tetragonal TaAs (space group I4_1md) was studied in HSE06, where its average volume per atom equals 17.2 Å3/atom.

Within PBEsol, c-Zr3N4 (space group I-43d) is found to have a calculated electronic band gap of 0.75 eV. In experiments on it, the band gap is 1.6 eV (cubic Th3P4 type, direct; spectroscopy combined with theory, soft X-ray spectroscopy).

Within r2SCAN+D3(BJ), trigonal BiTeF (space group P3m1) (+1.6% uniaxial strain along [11-20], other dimensions held) is found to have an energy difference ΔE with respect to the unstrained lattice of 1.968 meV/atom and a uniaxial tensile stress (negative in compression) of 1.555 GPa.

Within AM05, trigonal TiNbNi2Zn2 (space group P-3m1) is found to have a near-Fermi-level density of states (DOS, window half-width ≈ 0.2 eV) of 0.437 states/eV per atom.

orthorhombic SrCuO2 (space group Cmmm) was studied in HSE06, where its calculated electronic band gap equals 0.00 eV. Experiment gives SrCuO2 (Cmcm) an optical gap of 1.42 eV (roughly, for light polarised along the Cu–O chains, at 300 K, by optical absorption and photoreflectance, on a single crystal).

monoclinic Ta2VN3 (space group Cm) was studied in PET-OMAD-S (machine-learned potential), where its average volume per atom equals 10.0 Å3/atom.

Ta3Mg (space group P4/mmm) was studied in HSE06, where its calculated electronic band gap equals 0.00 eV.

rhombohedral AlGeTe2 (space group R-3m) was studied in SCAN, where its formation energy from the elements equals -0.13 eV per atom.

Within PBEsol, VCr3B2 (space group Fmm2) (+0.8% uniaxial strain along [001]) is found to have a calculated electronic band gap of 0.00 eV.

BiPO4 (space group Cmcm) was studied in HSE06, where its formation energy from the elements equals -2.04 eV per atom. Measurements on BiPO4 (monoclinic, P21/c) find a formation enthalpy of -1173 kJ/mol.

Cd4SeS2Te (space group Cm) was studied in HSE06, where its maximum zone-centre vibrational frequency of the computational cell equals 258.9 cm^-1.

Within r2SCAN, tetragonal TaWCo6 (space group P4/mmm) is found to have a cell parameter a of 3.580 angstrom, a c-axis lattice parameter of 7.155 angstrom, a crystal density of 13.01 g/cm^3 and an average nearest-neighbour interatomic distance of 2.508 angstrom.